Simulation summary

Crystal, Space group, System, Functional, Result, expt.
AlB3P4, #8, -0.8% (010) biaxial strain, r2SCAN, mean atomic volume 13.5 Å³/atom, -
Ag2In, Fd-3m, -, PBEsol, minimum optical phonon frequency ω_min at the Γ point (imaginary modes negative) -50.43 cm⁻¹, -
Pd3Ca2As, #166, -, HSE06, mean atomic volume 19.0 Å³/atom, -
LaBaNaCl6, #143, -, PBEsol, theoretical E_gap 3.86 eV, -
ZnMgPtSb, F-43m, on the lattice of LiMgPtSb, r2SCAN+SOC, D(E) averaged from about 0.2 eV below to about 0.2 eV above E_F 0.466 states/eV per atom; avg. Fermi velocity v_F 7.038 10⁵ m/s, -
ScInN2, R-3m, +1.6% biaxial strain in the (0001) plane, r2SCAN, ΔE vs. the undeformed cell 8.191 meV atom⁻¹; half-trace of the in-plane stress tensor (compression negative) 6.902 GPa, -
orthorhombic SnS, #62, -, B1WC, theoretical E_gap 1.52 eV, "band gap 1.09 eV (orthorhombic (GeS-type, Pnma), single crystal, 300 K, optical absorption)"
KNaZn2P2, P4mm, -, r2SCAN, minimum optical phonon frequency ω_min at the Γ point (imaginary modes negative) 105.0 cm⁻¹, -